First-principles data

TaWC2 (space group P3m1) was studied in PBE, where its atomic volume equals 13.5 Å^3/atom. Ba3Ti2O7 (space group Fmm2) was studied in PET-MAD-S 1.6 (machine-learned potential), where its atomic volume equals 14.4 Å^3/atom. hexagonal Bi1 Fe3 Ga1 Mn3 (space group P6̄m2, no. 187) (under uniaxial strain of -1% in the [0001] direction) was studied in PBE, where its atomic volume equals 13.5 Å^3/atom. hexagonal La2 S1 Se2 (space group P6̄m2, no. 187) (-1% biaxial strain parallel to (101̄0)) was studied in LDA, where its atomic volume equals 32.7 Å^3/atom. HfSnS4 (space group Cmmm) was studied in PBE, where its atomic volume equals 23.4 Å^3/atom. Within PBE, cubic Fe1 Pb12 Y4 (space group Im3̄m, no. 229) is found to have an atomic volume of 28.8 Å^3/atom. monoclinic Al4 In1 N6 Sc1 (space group Cm, no. 8) (+1.5% biaxial strain parallel to (010)) was studied in PET-MAD-S 1.6 (machine-learned potential), where its atomic volume equals 12.0 Å^3/atom. Within PBEsol, trigonal Al1 In2 Sb3 (space group P3m1, no. 156) is found to have an atomic volume of 32.8 Å^3/atom. Within PBE+U, Pb3ZnV2O9 (space group P-3m1) is found to have an atomic volume of 12.7 Å^3/atom. Within LDA, hexagonal Cd1 Hg1 Te2 (space group P6̄m2, no. 187) (external pressure of 2 GPa) is found to have an atomic volume of 31.3 Å^3/atom. tetragonal Cu2 Fe1 Sb2 W1 (space group P4mm, no. 99) was studied in PBEsol, where its atomic volume equals 15.9 Å^3/atom. Within r²SCAN, cubic copper (space group Fm3̄m, no. 225) is found to have an atomic volume of 11.4 Å^3/atom. Experiment gives it a volume of 11.81 Å³/atom (diffraction). Within PBE, rhombohedral In1 N2 Sc1 (space group R3̄m, no. 166) (+1.2% biaxial strain parallel to (0001)) is found to have an atomic volume of 12.6 Å^3/atom. Ir11Ni (space group P-6m2) (+1.2% uniaxial strain along [1-100]) was studied in SevenNet-l3i5 (machine-learned potential), where its atomic volume equals 14.4 Å^3/atom. monoclinic Ga1 N5 Sc4 (space group C2/m, no. 12) (-2% biaxial strain parallel to (100)) was studied in PET-OMat-S (machine-learned potential), where its atomic volume equals 10.9 Å^3/atom. Within PBE+D3(BJ), orthorhombic B2 Ga2 N3 P1 (space group Pmm2, no. 25) (external pressure of 2 GPa) is found to have an atomic volume of 10.7 Å^3/atom.